Calculated properties

- orthorhombic InSbSe3 [Cmc2_1, orthorhombic], +3% axial strain along [100] at fixed cross-section: HSE06+D3(BJ) theoretical direct gap E_g,dir 1.297 eV [measured: unstrained InSbSe3 (Pnma): band gap 0.92 eV (optical measurement)]
- 3R-molybdenum diselenide [R3m, rhombohedral], +1.5% axial strain along [1-100] at fixed cross-section: DD-RSH-CAM theoretical direct gap E_g,dir 1.926 eV [measured: unstrained MoSe2 (P63/mmc): smallest direct gap 1.54 eV (spectroscopic ellipsometry)]
- wurtzite gallium nitride [P6_3mc, hexagonal], +3% (10-10) biaxial strain: PBEsol theoretical direct gap E_g,dir 1.371 eV [measured: unstrained GaN (hexagonal, P63mc): band gap 3.5 eV (0 K)]
- monoclinic scandium niobate [P2_1/c, monoclinic]: HSE06 theoretical direct gap E_g,dir 3.492 eV [measured: ScNbO4 (monoclinic wolframite-type, P2/c): band gap 4.8 eV (powder, UV-vis diffuse reflectance)]
- monoclinic disodium cyanamide [C2/m, monoclinic]: HSE06 theoretical direct gap E_g,dir 4.419 eV
- monoclinic Ag2Bi2S3Se [C2, monoclinic], cell parameters taken from Ag2Tl2S3Se: r2SCAN theoretical direct gap E_g,dir 0.800 eV
- orthorhombic CdZnTe2 [Pmc2_1, orthorhombic], applied [100]–[001] shear of +1.5%: r2SCAN theoretical direct gap E_g,dir 1.389 eV
- trigonal Mg2Zn4S3Te3 [P3m1, trigonal], cell parameters taken from Cd2Zn4S3Te3: PBEsol0 theoretical direct gap E_g,dir 1.894 eV
- monoclinic PbGe2Te3 [Cm, monoclinic], -2% (001) biaxial strain: DD-r²SCANH theoretical direct gap E_g,dir 1.123 eV
- trigonal Hf4TiS6Se4 [P3m1, trigonal], +1% axial strain in the [1-100] direction: r²SCAN+D3(BJ) theoretical direct gap E_g,dir 0.480 eV
- ZnTiIrGa [F-43m]: HSE06 theoretical direct gap E_g,dir 1.133 eV
- trigonal Sc2InN3 [P-3m1, trigonal], -3.6% (0001) biaxial strain: WC theoretical direct gap E_g,dir 1.716 eV
- InAlPSb [R3m], on the lattice of GaAlPSb: M06-SX theoretical direct gap E_g,dir 0.507 eV
- orthorhombic Cs2AuCl [Cmcm, orthorhombic]: HSE12s theoretical direct gap E_g,dir 0.771 eV
- rhombohedral FrBe2BO3F2 [R32, rhombohedral], (0001) biaxial strain, ε_∥ = +2%, ε_⊥ = 0: HSE06 theoretical direct gap E_g,dir 7.226 eV
- tetragonal KRbAu2 [P4/mmm, tetragonal]: PBE0 theoretical direct gap E_g,dir 2.488 eV
- Li2BaSnTe2Se2 [Fmm2]: N12-SX theoretical direct gap E_g,dir 1.833 eV
- tetragonal aluminum phosphide [P4_2/mnm, tetragonal]: PBEsol theoretical direct gap E_g,dir 1.741 eV [measured: AlP (F-43m): smallest direct gap 3.62 eV (experimental value from Madelung's handbook)]
- wolframite-type magnesium tungstate: DSH theoretical direct gap E_g,dir 6.210 eV [measured: optical gap 4.17 eV (at an unstated temperature, by ultraviolet–visible spectroscopy, on a sample made by solid-state reaction)]
- NiAs-type magnesium selenide [P6_3/mmc, hexagonal], +1.5% (0001) biaxial strain: HSE06 theoretical direct gap E_g,dir 3.199 eV, strain energy 4.409 meV/atom, mean in-plane normal stress in the tension-positive convention 2.212 GPa [measured: unstrained MgSe (zinc blende, F-43m): band gap 4.05 eV (300 K)]
- monoclinic LuTaSe4 [P2/c, monoclinic]: r2SCAN theoretical direct gap E_g,dir 0.849 eV
- trigonal MgH2CdO2Cl2 [P3m1, trigonal]: rev-vdW-DF2 theoretical direct gap E_g,dir 3.021 eV
- monoclinic CsLiMgO2 [C2/m, monoclinic]: LAK theoretical direct gap E_g,dir 4.437 eV
- Ca2Y2AgAuTe6 [Amm2], +1% biaxial strain in the (001) plane: HSE06 theoretical direct gap E_g,dir 1.567 eV
- orthorhombic HgSn3Te3Se [Amm2, orthorhombic]: HISS (remark: doubtful) theoretical direct gap E_g,dir 0.249 eV
- rhombohedral Ge2Sb2S2Te3 [R3m, rhombohedral]: vdW-DF3-opt1 theoretical direct gap E_g,dir 0.555 eV
- monoclinic Sr2Ca2Mg2AsP3 [Cm, monoclinic], applied [001]–[010] shear of +1.5%: HSE06 theoretical direct gap E_g,dir 2.045 eV, strain energy 0.697 meV/atom, shear stress τ 0.589 GPa
- BeSiP2 [I-42d]: r²SCAN50 theoretical direct gap E_g,dir 3.953 eV
- trigonal H2P2ZrO6 [P-3m1, trigonal]: HSE06+D3 theoretical direct gap E_g,dir 6.170 eV
- orthorhombic Na2PbI4 [Cmmm, orthorhombic], -1.2% (001) biaxial strain: DD-RSH-CAM theoretical direct gap E_g,dir 4.545 eV
- SnHgZn3S3Te2 [Cm]: HSE06 theoretical direct gap E_g,dir 1.818 eV
- CaAl2O4 [Fd-3m]: HSE06 theoretical direct gap E_g,dir 6.294 eV, m_h* (harmonic average over directions) 2.658 mₑ